Computed values

[PBE] pyrite-type ruthenium diselenide: lattice constant a = 5.999 Å, calculated density = 7.971 g cm⁻³, ⟨d_NN⟩ = 2.495 Å [lab value: a = 5.933 Å (pyrite), density = 8.25 g/cm³ (pyrite)]
[r²SCAN] YGa2 (space group P6/mmm), +3% uniaxial strain along [0001]: lattice constant a = 4.159 Å, lattice constant c = 4.265 Å, calculated density = 5.935 g cm⁻³, ⟨d_NN⟩ = 2.671 Å, smallest first-neighbour distance of gallium = 2.401 Å, longest center-to-vertex distance in the Ga coordination polyhedron = 2.401 Å [lab value: unstrained YGa2 (P6/mmm): a = 4.2, c = 4.1 Å]
[PBE+D3(BJ)] Sn3SiSe8 (space group P-3m1): lattice constant a = 3.742 Å, lattice constant c = 24.04 Å, calculated density = 5.786 g cm⁻³, ⟨d_NN⟩ = 2.666 Å, smallest first-neighbour distance of selenium = 2.559 Å, longest center-to-vertex distance in the Se coordination polyhedron = 2.702 Å
[PBEsol] BeS₂ (space group Cccm, no. 66), +1.5% biaxial strain in the (001) plane: lattice constant a = 5.469 Å, b lattice parameter = 7.598 Å, lattice constant c = 6.072 Å, calculated density = 1.925 g cm⁻³, ⟨d_NN⟩ = 2.092 Å, smallest first-neighbour distance of sulfur = 2.092 Å
[PBEsol] SnSi₃Ge₄ (space group I4̄2m, no. 121): lattice constant a = 5.678 Å, lattice constant c = 11.33 Å, calculated density = 4.488 g cm⁻³, ⟨d_NN⟩ = 2.425 Å, smallest first-neighbour distance of tin = 2.604 Å, longest center-to-vertex distance in the Sn coordination polyhedron = 2.604 Å
[PBE+D3(BJ)] PbSiN₂ (space group P3m1, no. 156), +0.5% biaxial strain in the (0001) plane: lattice constant a = 3.134 Å, lattice constant c = 7.115 Å, calculated density = 7.224 g cm⁻³, ⟨d_NN⟩ = 1.889 Å, smallest first-neighbour distance of lead = 2.247 Å, longest center-to-vertex distance in the Pb coordination polyhedron = 2.247 Å
[PBEsol] WReO₆ (space group P4/mmm, no. 123), +1% uniaxial strain along [001]: lattice constant a = 5.353 Å, lattice constant c = 3.823 Å, calculated density = 7.064 g cm⁻³, ⟨d_NN⟩ = 1.890 Å, smallest first-neighbour distance of oxygen = 1.877 Å, longest center-to-vertex distance in the O coordination polyhedron = 1.911 Å
[PBE] Na2In2S3 (space group C2/m), +0.8% biaxial strain in the (010) plane: lattice constant a = 6.996 Å, b lattice parameter = 11.96 Å, lattice constant c = 8.931 Å, calculated density = 3.419 g cm⁻³, ⟨d_NN⟩ = 2.688 Å, smallest first-neighbour distance of indium = 2.539 Å
[PBEsol] RbLiMgF4 (space group P4/mmm), at 8 GPa: lattice constant a = 3.761 Å, lattice constant c = 6.338 Å, calculated density = 3.570 g cm⁻³, ⟨d_NN⟩ = 2.036 Å, smallest first-neighbour distance of lithium = 1.880 Å, longest center-to-vertex distance in the Li coordination polyhedron = 1.880 Å
[PBE] Nb₄Pd₃P₈ (space group P4̄m2, no. 115): lattice constant a = 3.594 Å, lattice constant c = 17.88 Å, calculated density = 6.750 g cm⁻³, ⟨d_NN⟩ = 2.513 Å, smallest first-neighbour distance of phosphorus = 2.390 Å, longest center-to-vertex distance in the P coordination polyhedron = 2.711 Å
[r²SCAN] W₄GeSi₇ (space group Amm2, no. 38), at 2 GPa: lattice constant a = 9.099 Å, b lattice parameter = 4.548 Å, lattice constant c = 7.830 Å, calculated density = 10.30 g cm⁻³, ⟨d_NN⟩ = 2.588 Å, smallest first-neighbour distance of silicon = 2.575 Å
[PBE] TaW2 (space group Fmmm), +0.75% uniaxial strain along [010]: lattice constant a = 3.208 Å, b lattice parameter = 4.616 Å, lattice constant c = 13.59 Å, calculated density = 18.11 g cm⁻³, ⟨d_NN⟩ = 2.749 Å, smallest first-neighbour distance of tantalum = 2.802 Å
[PBE] tetragonal perovskite monostrontium ruthenate (space group I4/mcm, no. 140), -2.4% biaxial strain in the (001) plane: lattice constant a = 5.421 Å, lattice constant c = 8.202 Å, calculated density = 6.523 g cm⁻³, ⟨d_NN⟩ = 2.095 Å, smallest first-neighbour distance of strontium = 2.544 Å, longest center-to-vertex distance in the Sr coordination polyhedron = 3.102 Å [lab value: unstrained SrRuO3 (orthorhombic, Pnma): density = 6.484 g/cm³]
[r²SCAN] WMo₃ (space group Cmmm, no. 65): lattice constant a = 3.159 Å, b lattice parameter = 4.474 Å, lattice constant c = 8.930 Å, calculated density = 12.41 g cm⁻³, ⟨d_NN⟩ = 2.733 Å
[PBE+U] Eu₂Ag₃TaN₄ (space group C2/c, no. 15): lattice constant a = 12.37 Å, b lattice parameter = 6.033 Å, lattice constant c = 10.96 Å, conventional-cell β = 117.3 deg
[r²SCAN] HfWMo₂N₄ (space group C2/m, no. 12), +2% biaxial strain in the (001) plane: lattice constant a = 12.72 Å, b lattice parameter = 2.982 Å, lattice constant c = 4.975 Å, calculated density = 11.76 g cm⁻³, ⟨d_NN⟩ = 2.204 Å, smallest first-neighbour distance of tungsten = 2.223 Å
[PBEsol] Ti4GeSi7 (space group C2), -1.2% uniaxial strain along [010]: lattice constant a = 4.794 Å, b lattice parameter = 8.128 Å, lattice constant c = 8.539 Å, calculated density = 4.598 g cm⁻³, ⟨d_NN⟩ = 2.524 Å, smallest first-neighbour distance of silicon = 2.495 Å
[PBEsol] CaLaSn₆ (space group P4/mmm, no. 123), +2% biaxial strain in the (110) plane: lattice constant a = 4.736 Å, lattice constant c = 9.582 Å, calculated density = 6.890 g cm⁻³, ⟨d_NN⟩ = 3.295 Å, smallest first-neighbour distance of calcium = 3.295 Å, longest center-to-vertex distance in the Ca coordination polyhedron = 3.401 Å
[PBE] SrIn2 (space group P63/mmc), +1% uniaxial strain along [1-100]: lattice constant a = 5.133 Å, lattice constant c = 8.129 Å, calculated density = 5.718 g cm⁻³, ⟨d_NN⟩ = 3.154 Å, smallest first-neighbour distance of indium = 3.038 Å, longest center-to-vertex distance in the In coordination polyhedron = 3.836 Å
[PBEsol] B2 TiPt, at 6 GPa: lattice constant a = 3.110 Å, calculated density = 13.41 g cm⁻³, ⟨d_NN⟩ = 2.694 Å, smallest first-neighbour distance of platinum = 2.694 Å, longest center-to-vertex distance in the Pt coordination polyhedron = 2.694 Å, volume strain ε_V = -2.721 % [lab value: TiPt (Pm-3m) at ambient pressure: a = 3.192 Å (diffraction)]
[PBEsol] Cr₃TaCN₃ (space group P3m1, no. 156), +1.6% uniaxial strain along [0001]: lattice constant a = 2.750 Å, lattice constant c = 10.73 Å, calculated density = 9.239 g cm⁻³, ⟨d_NN⟩ = 2.044 Å, smallest first-neighbour distance of nitrogen = 2.017 Å, longest center-to-vertex distance in the N coordination polyhedron = 2.200 Å
[PBE+D3(BJ)] AlBN2 (space group P-6m2), at 2 GPa: lattice constant a = 2.862 Å, calculated density = 2.390 g cm⁻³, ⟨d_NN⟩ = 1.652 Å, smallest first-neighbour distance of aluminum = 1.652 Å, longest center-to-vertex distance in the Al coordination polyhedron = 1.652 Å, volume strain ε_V = -6.371 %
[PBE] CoCuZnAl (space group P4mm), at 8 GPa: lattice constant a = 2.839 Å, lattice constant c = 5.881 Å, calculated density = 7.528 g cm⁻³, ⟨d_NN⟩ = 2.454 Å, average Co-site bond length (12 nearest neighbors) = 2.577 Å
[PBEsol] CaCu₂Si₂ (space group I4/mmm, no. 139): lattice constant a = 4.014 Å, lattice constant c = 9.799 Å, calculated density = 4.697 g cm⁻³, ⟨d_NN⟩ = 2.510 Å [lab value: a = 4.04, c = 10 Å (ThCr2Si2 type)]
[PBE] Nd₂Fe₂Al (space group Cmce, no. 64): lattice constant a = 5.311 Å, b lattice parameter = 9.872 Å, lattice constant c = 7.930 Å
[r²SCAN] cesium sodium scandium chloride (space group P4/mmm, no. 123), at 8 GPa: lattice constant a = 6.942 Å, lattice constant c = 4.942 Å, calculated density = 3.809 g cm⁻³, ⟨d_NN⟩ = 2.626 Å, average Sc-site bond length (6 nearest neighbors) = 2.411 Å
[PBE] tau-boride Ni₂₀Al₃B₆: lattice constant a = 10.46 Å [lab value: a = 10.48 Å (τ, cF116)]
[PBE] ZrTi₂V₂N₅ (space group Immm, no. 71): lattice constant a = 3.031 Å, b lattice parameter = 4.305 Å, lattice constant c = 15.05 Å, calculated density = 6.068 g cm⁻³, ⟨d_NN⟩ = 2.094 Å, smallest first-neighbour distance of titanium = 2.077 Å
[r²SCAN] LiAuSn₂ (space group P3̄m1, no. 164), -1.5% uniaxial strain along [0001]: lattice constant a = 4.392 Å, lattice constant c = 5.361 Å, calculated density = 8.181 g cm⁻³, ⟨d_NN⟩ = 2.737 Å, smallest first-neighbour distance of lithium = 2.681 Å, longest center-to-vertex distance in the Li coordination polyhedron = 2.950 Å
[LDA] Sb₄S₃Te₃ (space group Immm, no. 71), at 8 GPa: lattice constant a = 3.527 Å, b lattice parameter = 5.730 Å, lattice constant c = 22.64 Å, calculated density = 7.011 g cm⁻³, ⟨d_NN⟩ = 2.759 Å, smallest first-neighbour distance of antimony = 2.690 Å
[PBEsol] Sc₃InAl₂N₆ (space group P3m1, no. 156), at 8 GPa: lattice constant a = 3.056 Å, lattice constant c = 14.98 Å, calculated density = 5.312 g cm⁻³, ⟨d_NN⟩ = 2.142 Å, smallest first-neighbour distance of scandium = 2.165 Å, longest center-to-vertex distance in the Sc coordination polyhedron = 2.189 Å
[PBE] AlGa₃O₆ (space group Cm, no. 8), -1% uniaxial strain along [001]: lattice constant a = 12.37 Å, b lattice parameter = 3.039 Å, lattice constant c = 5.780 Å, calculated density = 5.224 g cm⁻³, ⟨d_NN⟩ = 1.876 Å, smallest first-neighbour distance of gallium = 1.849 Å